Calculated properties

| formula | symmetry | expt. | theory | remark | result |
|---|---|---|---|---|---|
| Ba1 Mg1 N3 Ta1 | Cmcm | - | r2SCAN | - | highest phonon frequency 860 cm-1; highest longitudinal phonon frequency at gamma 858 cm-1 |
| Mn1 Te5 Zn4 | I-4 | - | r2SCAN+rVV10 | - | highest phonon frequency 210 cm-1; highest longitudinal phonon frequency at gamma 210 cm-1; mean phonon frequency 128 cm-1; Debye temperature of the mean phonon frequency 246 K; widest phonon gap 24 cm-1; zero point energy 23.8 meV/atom |
| Ag1 Bi1 Mo2 O8 | I-4 | - | r2SCAN | - | highest phonon frequency 884 cm-1; highest longitudinal phonon frequency at gamma 878 cm-1; mean phonon frequency 334 cm-1; Debye temperature of the mean phonon frequency 642 K; widest phonon gap 308 cm-1; zero point energy 62.2 meV/atom |
| weberite strontium pyroantimonate | - | - | r2SCAN | - | highest phonon frequency 787 cm-1; mean phonon frequency 348 cm-1; Debye temperature of the mean phonon frequency 668 K; widest phonon gap 35 cm-1; zero point energy 64.8 meV/atom; isochoric specific heat at 298 K 0.399 J/(g K) |
| Ag1 O6 Sb1 Te1 | P-31c | - | r2SCAN | - | highest phonon frequency 684 cm-1; highest longitudinal phonon frequency at gamma 678 cm-1; mean phonon frequency 371 cm-1; Debye temperature of the mean phonon frequency 711 K; widest phonon gap 107 cm-1; zero point energy 68.9 meV/atom |
| rutile nickelous fluoride | - | Debye temperature 459 K (single crystal, from elastic constants) | r2SCAN+U | - | highest phonon frequency 550 cm-1; highest longitudinal phonon frequency at gamma 550 cm-1; mean phonon frequency 292 cm-1; Debye temperature of the mean phonon frequency 561 K; widest phonon gap 0 cm-1; zero point energy 54.4 meV/atom |
| Ge2 Ho1 Ir1 | Immm | - | r2SCAN | - | highest phonon frequency 270 cm-1; mean phonon frequency 148 cm-1; Debye temperature of the mean phonon frequency 283 K; widest phonon gap 0 cm-1; zero point energy 27.4 meV/atom; isochoric specific heat at 298 K 0.189 J/(g K) |
| In1 P1 S4 | I-4 | - | r2SCAN | - | highest phonon frequency 581 cm-1; highest longitudinal phonon frequency at gamma 576 cm-1; mean phonon frequency 252 cm-1; Debye temperature of the mean phonon frequency 483 K; widest phonon gap 92 cm-1; zero point energy 46.9 meV/atom |
| F2 O1 Se1 Tb2 | P6_3/m | - | r2SCAN | - | highest phonon frequency 546 cm-1; mean phonon frequency 239 cm-1; Debye temperature of the mean phonon frequency 458 K; widest phonon gap 10 cm-1; zero point energy 44.4 meV/atom; isochoric specific heat at 298 K 0.291 J/(g K) |
| KCrO2 | R-3m | - | r2SCAN+U | - | highest phonon frequency 623 cm-1; mean phonon frequency 342 cm-1; Debye temperature of the mean phonon frequency 657 K; widest phonon gap 14 cm-1; zero point energy 63.7 meV/atom; isochoric specific heat at 298 K 0.636 J/(g K) |
| B2 La1 Li1 O6 Rb2 | P2_1/c | - | r2SCAN | - | highest phonon frequency 1376 cm-1; highest longitudinal phonon frequency at gamma 1376 cm-1; mean phonon frequency 434 cm-1; Debye temperature of the mean phonon frequency 832 K; widest phonon gap 262 cm-1; zero point energy 80.7 meV/atom |
| luzonite Ga3AlAs4 | P-43m | - | r2SCAN | - | highest phonon frequency 373 cm-1; highest longitudinal phonon frequency at gamma 370 cm-1; mean phonon frequency 196 cm-1; Debye temperature of the mean phonon frequency 377 K; widest phonon gap 68 cm-1; zero point energy 36.5 meV/atom |
| alpha-calcium tetrahydroborate | Fddd | - | r2SCAN | has imaginary modes | highest phonon frequency 2485 cm-1; highest longitudinal phonon frequency at gamma 2483 cm-1 |
| Ca2 Cu1 O8 P2 | C2/m | - | r2SCAN | - | highest phonon frequency 1183 cm-1; highest longitudinal phonon frequency at gamma 1172 cm-1 |
| Ba1 Ge1 O8 V2 | P-3 | - | r2SCAN | - | highest phonon frequency 999 cm-1; highest longitudinal phonon frequency at gamma 975 cm-1; mean phonon frequency 399 cm-1; Debye temperature of the mean phonon frequency 766 K; widest phonon gap 246 cm-1; zero point energy 74.3 meV/atom |
| LiFe2F6 | P42nm | - | r2SCAN+U | - | highest phonon frequency 583 cm-1; highest longitudinal phonon frequency at gamma 583 cm-1; mean phonon frequency 285 cm-1; Debye temperature of the mean phonon frequency 547 K; widest phonon gap 0 cm-1; zero point energy 53.0 meV/atom |
| CsH2PO4 | P21 | - | r2SCAN | - | highest phonon frequency 3057 cm-1; highest longitudinal phonon frequency at gamma 3045 cm-1; mean phonon frequency 721 cm-1; Debye temperature of the mean phonon frequency 1383 K; widest phonon gap 1182 cm-1; zero point energy 134.1 meV/atom |
| Cl6 Hf1 Hg3 Se2 | P2_1/c | - | r2SCAN+rVV10 | - | highest phonon frequency 332 cm-1; mean phonon frequency 136 cm-1; Debye temperature of the mean phonon frequency 261 K; widest phonon gap 30 cm-1; zero point energy 25.3 meV/atom; isochoric specific heat at 298 K 0.248 J/(g K) |
| TiTaAl | P63/mmc | - | r2SCAN | - | highest phonon frequency 375 cm-1; mean phonon frequency 224 cm-1; Debye temperature of the mean phonon frequency 430 K; widest phonon gap 26 cm-1; zero point energy 41.7 meV/atom; isochoric specific heat at 298 K 0.262 J/(g K) |
| Cu1 Fe1 O3 S1 Sr2 | P4/nmm | - | r2SCAN | - | highest phonon frequency 669 cm-1; highest longitudinal phonon frequency at gamma 668 cm-1; mean phonon frequency 246 cm-1; Debye temperature of the mean phonon frequency 472 K; widest phonon gap 20 cm-1; zero point energy 45.7 meV/atom |
| BaCoOsO6 | P312 | - | r2SCAN+U | - | highest phonon frequency 778 cm-1; mean phonon frequency 378 cm-1; Debye temperature of the mean phonon frequency 724 K; widest phonon gap 96 cm-1; zero point energy 70.2 meV/atom; isochoric specific heat at 298 K 0.343 J/(g K) |
| F1 Mo1 O4 P1 | C2/m | - | r2SCAN+U | - | highest phonon frequency 1232 cm-1; highest longitudinal phonon frequency at gamma 1230 cm-1; mean phonon frequency 467 cm-1; Debye temperature of the mean phonon frequency 895 K; widest phonon gap 284 cm-1; zero point energy 86.8 meV/atom |
| Zr3N4 | Pnma | - | r2SCAN | - | highest phonon frequency 779 cm-1; mean phonon frequency 370 cm-1; Debye temperature of the mean phonon frequency 710 K; widest phonon gap 0 cm-1; zero point energy 68.8 meV/atom; isochoric specific heat at 298 K 0.399 J/(g K) |
| Sn2 Y1 Zn1 | P4/nmm | - | r2SCAN | - | highest phonon frequency 193 cm-1; mean phonon frequency 113 cm-1; Debye temperature of the mean phonon frequency 216 K; widest phonon gap 0 cm-1; zero point energy 21.0 meV/atom; isochoric specific heat at 298 K 0.248 J/(g K) |
| Ba3 O11 Te4 | P-1 | - | r2SCAN | - | highest phonon frequency 790 cm-1; highest longitudinal phonon frequency at gamma 790 cm-1; mean phonon frequency 289 cm-1; Debye temperature of the mean phonon frequency 553 K; widest phonon gap 117 cm-1; zero point energy 53.7 meV/atom |
| W2CoB2 | Immm | - | r2SCAN | - | highest phonon frequency 698 cm-1; mean phonon frequency 343 cm-1; Debye temperature of the mean phonon frequency 658 K; widest phonon gap 175 cm-1; zero point energy 63.8 meV/atom; isochoric specific heat at 298 K 0.216 J/(g K) |
| Fe2VAl | Fm-3m | - | r2SCAN | may be too low, without LO-TO splitting | highest phonon frequency 461 cm-1 |
| V2(PO4)3 | P-1 | - | r2SCAN+U | - | highest phonon frequency 1219 cm-1; highest longitudinal phonon frequency at gamma 1217 cm-1; mean phonon frequency 508 cm-1; Debye temperature of the mean phonon frequency 974 K; widest phonon gap 211 cm-1; zero point energy 94.5 meV/atom |
| As1 In1 Se3 | C2/m | - | r2SCAN+rVV10 | - | highest phonon frequency 285 cm-1; highest longitudinal phonon frequency at gamma 285 cm-1 |
| Al12 W1 | Im-3 | - | r2SCAN | - | highest phonon frequency 384 cm-1; mean phonon frequency 235 cm-1; Debye temperature of the mean phonon frequency 450 K; widest phonon gap 0 cm-1; zero point energy 43.7 meV/atom; isochoric specific heat at 298 K 0.570 J/(g K) |
| Ag1 Cr1 S4 Ti1 | I2_12_12_1 | - | r2SCAN | may be too low, without LO-TO splitting | highest phonon frequency 393 cm-1 |
| Ba4 Cu1 O12 Sb3 | Im-3m | - | r2SCAN | may be too low, without LO-TO splitting | highest phonon frequency 665 cm-1 |